{"formula": "Fe4NbRu", "sg": "F-43m, cubic", "xc": "TM", "formation energy from the elements [eV/atom]": -0.07}
{"formula": "NaPRb2", "sg": "P63/mmc, hexagonal", "xc": "HSE", "formation energy from the elements [eV/atom]": -0.25}
{"formula": "HfN2Sc", "sg": "P63/mmc, hexagonal", "xc": "GGA-PBEsol", "formation energy from the elements [eV/atom]": -1.98}
{"formula": "AgCu3", "sg": "P-6m2, hexagonal", "xc": "GGA-PBEsol", "formation energy from the elements [eV/atom]": 0.11}
{"formula": "BiSbSe5Sn2", "sg": "R3m, rhombohedral", "xc": "DFT-LDA", "formation energy from the elements [eV/atom]": -0.30}
{"formula": "CuTiZr", "sg": "Imma, orthorhombic", "xc": "r²SCAN", "formation energy from the elements [eV/atom]": -0.02}
{"formula": "AuCuRb2Te2", "sg": "P-6m2, hexagonal", "xc": "MACE-MPA-0 (machine-learned potential)", "formation energy from the elements [eV/atom]": -0.64}
{"formula": "CdKSb", "sg": "P4/nmm, tetragonal", "xc": "PET-OMAD-S (machine-learned potential)", "formation energy from the elements [eV/atom]": -0.40}
{"formula": "SnTi2", "sg": "P63/mmc, hexagonal", "xc": "MACE-MPA-0 (machine-learned potential)", "formation energy from the elements [eV/atom]": -0.34}
{"formula": "Au3Pd", "sg": "Pmm2, orthorhombic", "xc": "GGA-PBEsol", "formation energy from the elements [eV/atom]": -0.05, "experiment": "Au3Pd (alloy, Fm-3m): formation enthalpy -32 kJ/mol (298 K, direct reaction calorimetry)"}
{"formula": "CuKSe", "sg": "Cmcm, orthorhombic", "xc": "r²SCAN", "formation energy from the elements [eV/atom]": -0.77}
{"formula": "SnGe3S2Se6", "sg": "Pm", "xc": "rev-vdW-DF2", "formation energy from the elements [eV/atom]": -0.20}
{"formula": "CuTe2Ti6", "sg": "P-62m, hexagonal", "xc": "GGA-PBEsol", "formation energy from the elements [eV/atom]": -0.41}
{"formula": "Cu4HgO5", "sg": "I4/m, tetragonal", "xc": "GGA-PBEsol", "formation energy from the elements [eV/atom]": -0.35}
{"formula": "As3BGa3N", "sg": "Amm2, orthorhombic", "xc": "GGA-PBEsol", "formation energy from the elements [eV/atom]": -0.15}
{"formula": "AuPtSc", "sg": "I4mm, tetragonal", "xc": "HSE", "remark": "doubtful: it includes the strain energy of another functional's geometry", "formation energy from the elements [eV/atom]": -1.02}